DFT results

At the DFT-PBEsol level, cubic perovskite cesium trifluorostannate shows a volume of 21 Å³/atom. Experiment gives CsSnF3 (P21/c) a volume of 22.72 Å³/atom (296 K, diffraction).

At the HSE06@PBE level, orthorhombic ordered Sn$_{0.25}$Si$_{0.75}$O$_{2}$ (Cmmm) (biaxial ε$_{∥}$ = +2%, (001) plane) shows a theoretical band gap of 4.8 eV.

At the PBE+D3(BJ) level, BiSb3SeTe5 (R3m) (+1% biaxial strain in the (0001) plane) shows a strain normal to the (0001) plane of -1.049 %.

At the mBJ level, tetragonal titanium(IV) oxide (P4$_{2}$/mnm) (in the SnO$_{2}$ lattice) shows a hole mass (harmonic mean over directions) of 2.814 m_e. Experiment gives unstrained TiO2 (anatase, I41/amd) a hole mass of 0.8 m_e.

According to EAM (force field), Fe14CoNi (Cmmm) (-1% biaxial strain in the (001) plane) has a volume of 12 Å³/atom.

According to PET-OMat-S (machine-learned potential), trigonal Mn1 P2 V1 (P$\bar{3}$m1) has an elastic constant C44 of 202.3 GPa, a Poisson's ratio (Hill average) of 0.238, a longitudinal speed of sound in a polycrystal of 7.027 km/s, a transverse speed of sound in a polycrystal of 4.119 km/s and an elastic Debye temperature of 581.6 K.

According to SevenNet-l3i5 (machine-learned potential), bcc elemental iron (Im$\bar{3}$m) (biaxial ε$_{∥}$ = +3%, (001) plane) has an energy relative to the unstrained cell of 7.570 meV/atom and a mean in-plane stress, positive in tension of 3.830 GPa.

According to MACE-MPA-0 (machine-learned potential), InLiS (P4/mmm) has an elastic constant C44 of 1.81 GPa.

According to DFT (LDA), zinc blende tin monocarbide (F$\bar{4}$3m) has a theoretical smallest direct gap of 0.880 eV.

At the DFT-PBE level, orthorhombic Ba1 Hf2 O6 Sn1 (Amm2) (uniaxial strain ∥ [100]: +0.5%) shows a volume of 15 Å³/atom.

At the DFT-PBE level, rhombohedral C5 Hf2 Nb1 Ti2 (R3m) (biaxial ε$_{∥}$ = -1.5%, (0001) plane) shows a volume of 11 Å³/atom.

According to rSCAN, a sheet of WMoSe4 has an electron affinity of 4.0 eV.